{"formula": "Ag4SnZn2", "sg": "I4/mmm", "xc": "r2SCAN", "reflectance (450 nm) [%]": 78, "reflectance (550 nm) [%]": 78, "reflectance (633 nm) [%]": 77, "reflectance (650 nm) [%]": 78}
{"formula": "C2GeSbSc4", "sg": "P-6m2", "xc": "r2SCAN", "shear modulus [GPa]": 69.4, "Young's modulus [GPa]": 171, "Poisson ratio": 0.23, "density [g/cm³]": 4.77, "hydrostatic bulk modulus [GPa]": 108, "universal anisotropy index": 0.03}
{"formula": "Ag2ThBr8", "sg": "C2/m", "xc": "r2SCAN+rVV10 shifted to the HSE06 gap", "theoretical onset above band gap [eV]": 0.00, "onset of direct absorption at 10 per μm [eV]": 2.97, "direct absorption at 589 nm [per μm]": 0.00, "efficiency of an ideal solar cell 0.5 μm thick by direct absorption [%]": 8.4}
{"formula": "Ag2IrY3", "sg": "Cmmm", "xc": "r2SCAN", "width of hyperbolic range [eV]": 0.00, "mean interband ε2 from 800 to 2500 nm": 24}
{"formula": "CGaHf3", "sg": "Cmcm", "xc": "r2SCAN", "mean Bader charge (Hf) [e]": 1.34, "mean Bader charge (Ga) [e]": -1.71, "mean Bader charge (C) [e]": -2.32}
{"formula": "LiNpO2(AsO4)", "sg": "P-1", "xc": "r2SCAN+U", "other spins edge below the valence band top [eV]": 0.23, "other spins edge above the conduction band bottom [eV]": 0.40}
{"formula": "Zr2CoAs", "sg": "P21/m", "xc": "r2SCAN", "plasma frequency [eV]": 2.27, "rms Fermi velocity [×10⁵ m/s]": 2.44, "resistivity times mean free path [×10⁻¹⁶ Ω m²]": 24.9, "lowest plasma frequency [eV]": 2.06, "highest plasma frequency [eV]": 2.47, "resistivity times mean free path along best axis [×10⁻¹⁶ Ω m²]": 21.5}
{"formula": "geikielite (MgTiO3)", "sg": "R-3", "xc": "r2SCAN", "bulk modulus [GPa]": 179, "observed": "bulk modulus 161 GPa (single crystal, high-pressure single-crystal X-ray diffraction)"}
{"formula": "RbAg2F5", "sg": "C2/c", "xc": "r2SCAN", "largest spin moment within a sphere [μB]": 0.44, "mean spin splitting in the top 1 eV of filled states [eV]": 0.039, "mean spin splitting in the bottom 1 eV of empty states [eV]": 0.089, "best other order less best altermagnet [meV per magnetic atom]": 2.2}
{"formula": "Fe2Ni9Ir", "sg": "P4/mmm", "xc": "r2SCAN", "log moment slope with log volume": 0.61, "hydrostatic bulk modulus [GPa]": 222}
{"formula": "Al4Ca2NiPt3", "sg": "P-4m2", "xc": "r2SCAN", "plasma frequency [eV]": 4.31, "rms Fermi velocity [×10⁵ m/s]": 5.17, "resistivity times mean free path [×10⁻¹⁶ Ω m²]": 14.7, "lowest plasma frequency [eV]": 3.49, "highest plasma frequency [eV]": 4.67, "resistivity times mean free path along best axis [×10⁻¹⁶ Ω m²]": 12.0}
{"formula": "C15H14N4O", "sg": "P21", "xc": "r2SCAN+rVV10", "electrons per atom (filled shells, C 2p)": 2.7, "band centre from the valence band top (filled shells, C 2p) [eV]": -5.34, "electrons per atom (filled shells, H 1s)": 0.7, "band centre from the valence band top (filled shells, H 1s) [eV]": -6.54, "electrons per atom (filled shells, O 2p)": 4.1, "band centre from the valence band top (filled shells, O 2p) [eV]": -4.99}
{"formula": "AlH6MgNa", "sg": "P42nm", "xc": "r2SCAN", "mean Bader basin volume (Na) [Å³]": 8.5, "mean Bader basin volume (Mg) [Å³]": 6.1, "mean Bader basin volume (Al) [Å³]": 4.7, "mean Bader basin volume (H) [Å³]": 11.9}
{"formula": "ordered Cs0.5Rb0.5GaBr4", "sg": "R-3", "xc": "r2SCAN+rVV10", "electrons per atom (filled shells, Cs 5p)": 6.0, "band centre from the valence band top (filled shells, Cs 5p) [eV]": -6.21, "electrons per atom (filled shells, Rb 4p)": 6.0, "band centre from the valence band top (filled shells, Rb 4p) [eV]": -8.96, "electrons per atom (filled shells, Ga 4s)": 0.9, "band centre from the valence band top (filled shells, Ga 4s) [eV]": -6.74}
{"formula": "Zr10WSb5", "sg": "I422", "xc": "r2SCAN", "unscreened plasma energy of free electrons [eV]": 2.28, "least unscreened plasma energy over polarisations [eV]": 1.51, "lowest plasmon [eV]": 17.57, "sunlight absorbed by an opaque piece [%]": 45, "daylight through a 10 nm film [%]": 26, "width of hyperbolic range [eV]": 0.00}
{"formula": "C2GaZr4", "sg": "Cmcm", "xc": "r2SCAN", "permittivity at 633 nm (ε1)": 5.3, "permittivity at 633 nm (ε2)": 14}
{"formula": "Pd8SbTe2", "sg": "C2/m", "xc": "r2SCAN", "nearest neighbours (Pd–Te) [Å]": 2.61, "nearest neighbours (Pd–Sb) [Å]": 2.71}
{"formula": "Eu4K2Na2Nb2O13", "sg": "C2/c", "xc": "HSE06", "theoretical band gap [eV]": 3.2}
{"formula": "CP3Zr5", "sg": "P63/mcm", "xc": "r2SCAN", "theoretical band gap [eV]": 0.0}
{"formula": "CaAuIn2", "sg": "Cmcm", "xc": "r2SCAN", "width of hyperbolic range [eV]": 0.00, "mean interband ε2 from 800 to 2500 nm": 31}
{"formula": "InLaPt", "sg": "P-62m", "xc": "r2SCAN", "theoretical band gap with spin-orbit coupling [eV]": 0.00, "observed": "band gap 0 eV (a metal, no gap)"}
{"formula": "CuGaNi14", "sg": "Amm2", "xc": "r2SCAN", "field gradient Vzz (Cu) [×10²¹ V/m²]": 2.81, "field gradient's asymmetry (Cu)": 0.48, "quadrupole coupling size (Cu) [MHz]": 15.0, "highest NQR line (Cu) [MHz]": 7.77, "field gradient Vzz (Ga) [×10²¹ V/m²]": 1.58, "field gradient's asymmetry (Ga)": 0.46}
{"formula": "C30H20Cl2", "sg": "P-1", "xc": "HSE06", "theoretical band gap [eV]": 2.2}
{"formula": "LaPt2Al9", "sg": "I41/amd", "xc": "r2SCAN", "interband ε2 (3 eV)": 19, "interband ε2 (5 eV)": 7.1}
{"formula": "Sc5Hf5Sn6", "sg": "Amm2", "case": "119Sn Mössbauer spectrum", "xc": "r2SCAN", "mean isomer shift against CaSnO3 or SnO2 [mm/s]": 1.70}
{"formula": "As7Ca2Pd12", "sg": "P-3", "xc": "r2SCAN", "mean Bader basin volume (Ca) [Å³]": 13.6, "mean Bader basin volume (Pd) [Å³]": 17.3, "mean Bader basin volume (As) [Å³]": 17.5}
{"formula": "F6FeNaNi", "sg": "P-31c", "xc": "r2SCAN+U", "energy of formation [eV/atom]": -2.6}
{"formula": "TiPd12Ag3", "sg": "P4/mmm", "xc": "r2SCAN", "electrons per atom (filled shells, Ti 3d)": 2.6, "band centre from the Fermi level (filled shells, Ti 3d) [eV]": -2.61, "electrons per atom (filled shells, Pd 4d)": 9.3, "band centre from the Fermi level (filled shells, Pd 4d) [eV]": -2.48, "electrons per atom (filled shells, Ag 4d)": 9.8, "band centre from the Fermi level (filled shells, Ag 4d) [eV]": -4.27}
{"formula": "Ga2Ta", "sg": "Cmcm", "xc": "r2SCAN", "volume [Å³/atom]": 16}
{"formula": "BaIn2La", "sg": "P4/mmm", "xc": "r2SCAN", "states at the Fermi level [per eV per atom]": 0.54}
{"formula": "Al5Ir3Y2", "sg": "Cmc21", "xc": "r2SCAN", "plasma frequency [eV]": 3.06, "rms Fermi velocity [×10⁵ m/s]": 3.81, "resistivity times mean free path [×10⁻¹⁶ Ω m²]": 21.1, "lowest plasma frequency [eV]": 1.89, "highest plasma frequency [eV]": 4.26, "resistivity times mean free path along best axis [×10⁻¹⁶ Ω m²]": 11.6}
{"formula": "LiPaPb2S5", "sg": "Cmc21", "xc": "r2SCAN+rVV10", "energy of formation [eV/atom]": -1.2}